Calculated properties

Calculations on a (010)-oriented surface of cotunnite (PbCl$_{2}$) in Pnma (9.0 Å thick) with DFT (LDA) (remark: doubtful: it includes the strain energy of another functional's geometry) yield a surface energy per unit area of 0.41 J/m².
With DFT-r2SCAN, we obtain for a $\mathrm{Mo_{Re}}$ center in hexagonal ReB$_{2}$ (x_Mo = 25%) a density of states within about 0.4 eV of the Fermi energy of 0.257 states/eV per atom.
Calculations on a 2D form of Ge4 H1 with DFT (LDA) yield a calculated VBM–CBM gap of 0.24 eV.
Calculations on a (010)-oriented surface of Ba1 S2 Sn1 in P2$_{1}$/c (6.0 Å thick) with HSE06@PBE yield a calculated direct gap E$_{g}$,dir of 2.693 eV. As measured, bulk Ba1 S2 Sn1 (monoclinic, P21/c) has a band gap of 2.4 eV.
Calculations on a $\mathrm{Va_{Nb}}^{0}$ center (site 1 of 2) in C4 Hf1 Nb2 V1 in R3m (32 atoms per supercell) with DFT (LDA) yield a density of states within about 0.4 eV of the Fermi energy of 0.348 states/eV per atom.
Calculations on Ag6 In1 Sn1 in P4/mmm with rSCAN yield a density of states within about 0.4 eV of the Fermi energy of 0.268 states/eV per atom.
With DFT-PBEsol, we obtain for a (110) film of PbSe (about 9 Å thick, with Mg for the outermost Pb) a VBM depth below vacuum of 4.83 eV.
With DFT-PBEsol, we obtain for a $\mathrm{Ga_{Sb}}^{0}$ center in GaSb-I (antimony-rich, 32 atoms/cell) (remark: doubtful) a formation energy E$_{f}$ of 0.91 eV.
Calculations on a $\mathrm{In_{Ca}}$ center in Ca1 Cd1 Ge2 Li4 in R$\bar{3}$m (substituted fraction x = 1/4) with vdW-DF-cx yield a density of states within about 0.4 eV of the Fermi energy of 0.256 states/eV per atom.
Calculations on the (10-10) surface of RuNiSi in P-62m (17.3 Å film) with DFT-PBEsol yield a surface energy per unit area of 2.31 J/m².
Calculations on a (110)-oriented surface of Ag1 Al2 Cu2 Ni1 in P4mm (4.3 Å thick) with AM05 yield a work function φ of 4.53 eV.
With DFT-r2SCAN, we obtain for a (0001)-oriented surface of α-quartz SiO$_{2}$ in P3$_{2}$21 (7.3 Å thick) a calculated direct gap E$_{g}$,dir of 4.366 eV. When bulk SiO2 (P42/mnm) is measured, the optical gap is 8.75 eV (single crystal, 290 K, optical absorption threshold).
Calculations on Ca2 Cl1 Fe1 O3 in P4/nmm with optB88-vdW (remark: doubtful) yield a density of states within about 0.4 eV of the Fermi energy of 0.310 states/eV per atom and a spin polarisation near the Fermi level of -57.90 %.
Calculations on a (11$\bar{2}$0)-oriented surface of Mg2 O3 Zn1 in P$\bar{3}$m1 (4.5 Å thick) with DFT-PBEsol yield a calculated direct gap E$_{g}$,dir of 0.534 eV.
Calculations on As1 In4 Sb3 in P$\bar{4}$3m with PBE0 yield a calculated VBM–CBM gap of 0.00 eV.
Calculations on a (110)-oriented surface of C3 Nb1 Ta1 Ti1 in I4mm (8.8 Å thick) with DFT-PBE yield a density of states within about 0.2 eV of the Fermi energy of 0.247 states/eV per atom.